First-principles data

Q: What does GFN1-xTB (tight binding) give for W2Mo2Se7Te (space group Pm) ((001)-plane biaxial strain: -2%)?
A: The volume per atom is 18.7 A^3/atom.

Q: What does rigid-ion Morse (force field) give for BaSrTi2O6 (space group Amm2) (uniaxial strain ε = -1% along [100]) (remark: doubtful)?
A: The volume per atom is 12.4 A^3/atom.

Task: estimate the DFT (PBEsol) result for RuCo2Cu (space group C2/m) (remark: not the ground state).
Answer: volume per atom 11.4 A^3/atom

Task: estimate the DFT (r2SCAN) result for Ga2In3AlN6 (space group Amm2).
Answer: volume per atom 11.0 A^3/atom

Q: What does PET-OMAD-S (machine-learned potential) give for wurtzite HgTe (space group P63mc)?
A: The volume per atom is 34.6 A^3/atom.
When HgTe (F-43m) is measured, the volume is 33.85 Å³/atom (diffraction).

Q: What does DFT (PBEsol) give for ScTaO4 (space group P-4m2)?
A: The volume per atom is 10.4 A^3/atom.

Task: estimate the PET-OMat-S (machine-learned potential) result for ω-Ta (space group P6/mmm).
Answer: volume per atom 18.7 A^3/atom
As measured, Ta (P-421m) has a volume of 18.44 Å³/atom (295 K, diffraction).

Task: estimate the DFT (LDA) result for ScInN2 (space group C2/m).
Answer: volume per atom 11.6 A^3/atom